First-principles data

* Al3Pd2Np (space group #191): PBE maximum local moment m_max 3.61 μ_B, saturation magnetization 0.00 T, modulus of the electron spin polarization P(EF) 0.0 %, magnetic energy difference ΔE = E_other − EFM (lowest-energy other order) -30 meV per magnetic atom
* CrLi2Cl4 (space group #43): r²SCAN+U maximum local moment m_max 3.46 μ_B, saturation magnetization 0.31 T, magnetic energy difference ΔE = E_other − EFM (lowest-energy other order) 1 meV per magnetic atom
* Ba2Sr2Ni3O9 (space group C2): r2SCAN maximum local moment m_max 1.61 μ_B, saturation magnetization 0.00 T, magnetic energy difference ΔE = E_other − EFM (lowest-energy other order) -1 meV per magnetic atom
* alpha-sodium manganese dioxide: r²SCAN+U maximum local moment m_max 3.32 μ_B, saturation magnetization 0.00 T, magnetic energy difference ΔE = E_other − EFM (lowest-energy other order) -48 meV per magnetic atom; vs expt.: ordered moment = 2.92 μB (for Mn)
* SrTiF4 (space group I41/amd): r²SCAN+U maximum local moment m_max 1.52 μ_B, saturation magnetization 0.28 T, magnetic energy difference ΔE = E_other − EFM (lowest-energy other order) 1 meV per magnetic atom
* VMnSr2O6 (space group #225): r2SCAN maximum local moment m_max 2.22 μ_B, saturation magnetization 0.21 T, modulus of the electron spin polarization P(EF) 97 %, magnetic energy difference ΔE = E_other − EFM (lowest-energy other order) 54 meV per magnetic atom
* CrLi2Cs2Se4 (space group #72): r²SCAN+rVV10 maximum local moment m_max 2.05 μ_B, saturation magnetization 0.09 T, magnetic energy difference ΔE = E_other − EFM (lowest-energy other order) 2 meV per magnetic atom
* Mn4Y3CaSi4 (space group #99): r2SCAN maximum local moment m_max 3.62 μ_B, saturation magnetization 0.00 T, modulus of the electron spin polarization P(EF) 0.0 %, magnetic energy difference ΔE = E_other − EFM (lowest-energy other order) -177 meV per magnetic atom
* Sr2Mg2Mn2Ge3 (space group I4mm): r2SCAN maximum local moment m_max 4.06 μ_B, saturation magnetization 0.00 T, magnetic energy difference ΔE = E_other − EFM (lowest-energy other order) -259.7 meV per magnetic atom
* GaMn2 (space group #191): PBE maximum local moment m_max 2.42 μ_B, saturation magnetization 0.00 T, modulus of the electron spin polarization P(EF) 0.0 %, magnetic energy difference ΔE = E_other − EFM (lowest-energy other order) -151 meV per magnetic atom; vs expt.: GaMn2 (phase not stated): saturation magnetisation = 0.59 T (298 K)
* Cs2FeSO4F2 (space group #11): r²SCAN+U (remark: the magnetic order is undecided) maximum local moment m_max 3.47 μ_B, saturation magnetization 0.25 T, magnetic energy difference ΔE = E_other − EFM (lowest-energy other order) 0.0 meV per magnetic atom
* CoLi2S2 (space group #8): r2SCAN maximum local moment m_max 2.29 μ_B, saturation magnetization 0.00 T, magnetic energy difference ΔE = E_other − EFM (lowest-energy other order) -96 meV per magnetic atom
* RhNa5O4 (space group #12): r2SCAN maximum local moment m_max 1.12 μ_B, saturation magnetization 0.00 T, magnetic energy difference ΔE = E_other − EFM (lowest-energy other order) -4 meV per magnetic atom
* Na3Mn2SbO6 (space group C2/m): r²SCAN+U maximum local moment m_max 4.27 μ_B, saturation magnetization 0.00 T, magnetic energy difference ΔE = E_other − EFM (lowest-energy other order) -18 meV per magnetic atom
* FeSbOF6 (space group #9): r²SCAN+U maximum local moment m_max 3.88 μ_B, saturation magnetization 0.00 T, magnetic energy difference ΔE = E_other − EFM (lowest-energy other order) -43 meV per magnetic atom
* ThMnSbN (space group P4/nmm): r2SCAN maximum local moment m_max 4.05 μ_B, saturation magnetization 0.00 T, magnetic energy difference ΔE = E_other − EFM (lowest-energy other order) -343 meV per magnetic atom
* AuMn2 (space group #15): r2SCAN maximum local moment m_max 4.03 μ_B, saturation magnetization 0.01 T, modulus of the electron spin polarization P(EF) 6 %, magnetic energy difference ΔE = E_other − EFM (lowest-energy other order) -248 meV per magnetic atom; vs expt.: AuMn2 (I4/mmm): ordered moment = 4.56 μB (single crystal, for Mn, 295 K, single-crystal neutron diffraction)
* KMnS2 (space group I-42d): r2SCAN maximum local moment m_max 3.38 μ_B, saturation magnetization 0.00 T, magnetic energy difference ΔE = E_other − EFM (lowest-energy other order) -22 meV per magnetic atom
* tavorite-type iron fluorosulfate (space group #15): r²SCAN+U maximum local moment m_max 4.04 μ_B, saturation magnetization 0.00 T, magnetic energy difference ΔE = E_other − EFM (lowest-energy other order) -56.3 meV per magnetic atom; vs expt.: ordered moment = 4.32 μB (for Fe, 2 K, neutron powder diffraction)
* Ti2Ni7O11 (space group #12): r²SCAN+U maximum local moment m_max 1.67 μ_B, saturation magnetization 0.00 T, magnetic energy difference ΔE = E_other − EFM (lowest-energy other order) -76.2 meV per magnetic atom
* Pd2Mg3Y12 (space group #139): r2SCAN maximum local moment m_max 0.10 μ_B, saturation magnetization 0.05 T, modulus of the electron spin polarization P(EF) 16 %, magnetic energy difference ΔE = E_other − EFM (lowest-energy other order) 12.9 meV per magnetic atom
* Fe2BaP4 (space group #139): r2SCAN (remark: the magnetic order is undecided) maximum local moment m_max 1.47 μ_B, saturation magnetization 0.00 T, modulus of the electron spin polarization P(EF) 0.0 %, magnetic energy difference ΔE = E_other − EFM (lowest-energy other order) -3 meV per magnetic atom
* Gd2Rb3O5 (space group #6): r2SCAN maximum local moment m_max 6.86 μ_B, saturation magnetization 0.00 T, magnetic energy difference ΔE = E_other − EFM (lowest-energy other order) -4 meV per magnetic atom
* KNaCoO3 (space group P21): r²SCAN+U maximum local moment m_max 2.88 μ_B, saturation magnetization 0.00 T, magnetic energy difference ΔE = E_other − EFM (lowest-energy other order) -237 meV per magnetic atom
* NdRh6InB2 (space group P4/mmm): r2SCAN (remark: 4f moments left out; the magnetic order is undecided) maximum local moment m_max 0.24 μ_B, saturation magnetization 0.08 T, modulus of the electron spin polarization P(EF) 12 %, magnetic energy difference ΔE = E_other − EFM (lowest-energy other order) 0.4 meV per magnetic atom
* CrLuF5 (space group #123): r2SCAN maximum local moment m_max 2.95 μ_B, saturation magnetization 0.00 T, magnetic energy difference ΔE = E_other − EFM (lowest-energy other order) -16 meV per magnetic atom
* NiCoF6 (space group P21/c): r²SCAN+U maximum local moment m_max 3.09 μ_B, saturation magnetization 0.00 T, magnetic energy difference ΔE = E_other − EFM (lowest-energy other order) -18 meV per magnetic atom
* L21 AlTaCo2: r2SCAN maximum local moment m_max 1.18 μ_B, saturation magnetization 0.45 T, modulus of the electron spin polarization P(EF) 100 %, magnetic energy difference ΔE = E_other − EFM (lowest-energy other order) 126 meV per magnetic atom; vs expt.: ordered moment = 0.75 μB (for Co), saturation moment per atom = 0.375 μB (L2_1)
* LiCrTiO4 (lithium chromium titanate) (space group #74): r2SCAN maximum local moment m_max 2.36 μ_B, saturation magnetization 0.00 T, magnetic energy difference ΔE = E_other − EFM (lowest-energy other order) -35 meV per magnetic atom
* rutile iron dioxide: r2SCAN maximum local moment m_max 2.93 μ_B, saturation magnetization 0.00 T, magnetic energy difference ΔE = E_other − EFM (lowest-energy other order) -198 meV per magnetic atom
* TiNiAc2O6 (space group #148): r2SCAN maximum local moment m_max 1.63 μ_B, saturation magnetization 0.00 T, magnetic energy difference ΔE = E_other − EFM (lowest-energy other order) -14 meV per magnetic atom
* Li6CuN3 (space group P2/c): r2SCAN maximum local moment m_max 0.47 μ_B, saturation magnetization 0.00 T, magnetic energy difference ΔE = E_other − EFM (lowest-energy other order) -108.9 meV per magnetic atom